Computed values

crystal	symmetry	system	theory	remark	result	experiment
tetragonal Pt2Si	-	-	GGA-PBEsol	-	lattice constant a 3.927 Å; c 5.933 Å	a = 3.933, c = 5.91 Å (α, ZrH2 type, at 34 at.% Si)
K2LiP (potassium lithium phosphide)	Cmcm	-	DFT-LDA	doubtful	directional harmonic mean hole mass ⟨1/m_h*⟩⁻¹ 2.590 m0	-
Na6I5Cl	C2/m	-	SevenNet-0 (machine-learned potential)	-	formation energy -1.5 eV atom⁻¹	-
rock-salt ZrN	-	(110) surface, t_film = 11.4 Å	GGA-PBEsol	-	work function 2.9 eV	ZrN (Fm-3m): work function = 3.9 eV
SnSSe	Imma	(110) surface, t_film = 8.0 Å	HSE06@PBE	-	theoretical band gap 1.5 eV	SnSSe (alloy, P-3m1): band gap = 1.59 eV (nanostructure, diffuse reflectance)
ordered W0.4Mo0.6	C2/m	(100) surface, t_film = 12.9 Å	r²SCAN	-	mean density of states in a window of roughly ±0.2 eV centred on E_F 0.691 states/eV per atom	-
InGaAsSb	P3m1	(11-20) surface, 4.3 Å film	PBE+D3	doubtful: it includes the strain energy of another functional's geometry	surface energy γ 0.4 J/m²	-
TiO2 (titanium oxide)	Pnma	-	r²SCAN	doubtful: it includes the strain energy of another functional's geometry	formation energy -3.3 eV atom⁻¹	TiO2 (phase not stated): formation enthalpy = -938.7 kJ/mol, or -3.243 eV/atom (298 K)
Ga2AlP2As	Cm	(010) surface, t_film = 7.8 Å	GGA-PBEsol	-	IP 5.4 eV	-
intermetallic MoCrAl	I4mm	(110) surface, t_film = 10.8 Å	GGA-PBE	doubtful: it includes the strain energy of another functional's geometry	surface energy γ 2.1 J/m²	-
Sr2ZrSnO6 (strontium zirconium tin oxide)	P4/mmm	-	GGA-PBEsol	-	formation energy -2.9 eV atom⁻¹	-
TiPtSi (titanium platinum silicide)	F-43m	neutral Ti(Pt), 24-atom simulation cell	r²SCAN	-	maximum local spin moment 1.333 μ_B	-
Cs2ScTlCl6 (cesium scandium thallium chloride)	Fm-3m	-	GGA-PBEsol	-	Hill-averaged shear modulus G_H 5.41 GPa; Hill Young's modulus E_H 15.01 GPa; elastic constant C11 49.64 GPa; elastic constant C12 8.34 GPa; elastic constant C44 1.16 GPa; Poisson's ratio (Hill) 0.387	-
ilmenite-type NiTiO3	-	-	r²SCAN+rVV10	not the ground state	maximum local spin moment 1.623 μ_B	ordered moment = 2.3 μB (for Ni, neutron diffraction)
β-NaFeO2-type MgSiN2	-	(010) surface, t_film = 9.7 Å	optB88-vdW	-	theoretical minimum direct band gap 3.185 eV	MgSiN2 (Pna21): smallest direct gap = 6.35 eV (film, optical transmittance)
ordered MoSe1.5Te0.5	-	sheet	r²SCAN	-	electron band mass 0.55 m0	-
open-framework Si (Si24)	-	C(Si) (site 3 of 3), 1 of 36 replaced	GGA-PBE	-	theoretical HOMO-LUMO gap 0.196 eV	-
Ge3C	P63mc	-	GGA-PBE	doubtful	mean density of states in a window of roughly ±0.4 eV centred on E_F 0.177 states/eV per atom	-
Cd3Zn2S3Se2	R3m	-	GGA-PBEsol	-	V/N 24 Å^3/atom	-
L10 NiCu	P4/mmm	(110) surface, 10.5 Å film	GGA-PBE	-	work function 4.9 eV	-
Ti3Pt3Ge2Si	I-4m2	(100) surface, t_film = 4.2 Å	PET-OMat-S+D3(BJ) (machine-learned potential)	-	surface energy γ 2.2 J/m²	-
Sr4HfTiZr2O12	P4/m	-	GGA-PBEsol	doubtful	directional harmonic mean hole mass ⟨1/m_h*⟩⁻¹ 0.803 m0	-
ordered Mg0.5Zn0.5O	Cmmm	-	MACE-MPA-0 (machine-learned potential)	-	formation energy -2.1 eV atom⁻¹	-
InAlO3 (indium aluminum oxide)	Cc	-	MACE-MPA-0 (machine-learned potential)	-	compression modulus 83 GPa	-
VGe2Sb	R3m	(11-20) surface, t_film = 5.4 Å	GGA-PBE	doubtful: it includes the strain energy of another functional's geometry	surface energy γ 0.5 J/m²	-
CdI2-type MgBr2	P-3m1	S substituting for Br, under -0.5% of biaxial strain in the (0001) plane, 1 in 18	BLYP+D3(BJ)	doubtful: it includes the strain energy of another functional's geometry	energy of substitution 2.4 eV	-
LiGaSSe	Pmn21	(100) surface, t_film = 7.8 Å	GGA-PBE	-	IP 5.8 eV	-
GeCSi10	Cm	-	GGA-PBEsol	-	V/N 18 Å^3/atom	-
body-centered cubic Li	-	(110) surface, t_film = 9.7 Å	GGA-PBE	-	mean density of states in a window of roughly ±0.2 eV centred on E_F 0.514 states/eV per atom	-
ferroelectric orthorhombic ZrO2	-	-	GGA-PBE	doubtful: it includes the strain energy of another functional's geometry	formation energy -3.4 eV atom⁻¹	ZrO2 (monoclinic, P21/c): formation enthalpy = -259 kcal/mol (298 K)
ScGaAlN3	P3m1	(11-20) surface, 4.8 Å film	GGA-PBEsol	-	nearest-neighbor distance averaged over all atoms 1.882 Å; slab thickness between the outermost nuclei 3.486 Å; minimum nearest-neighbour distance 1.803 Å	-
Heusler TiCo2Sn	Fm-3m	Zn(Co), 1 of 16 replaced	GGA-PBEsol	-	energy of substitution 1.1 eV	-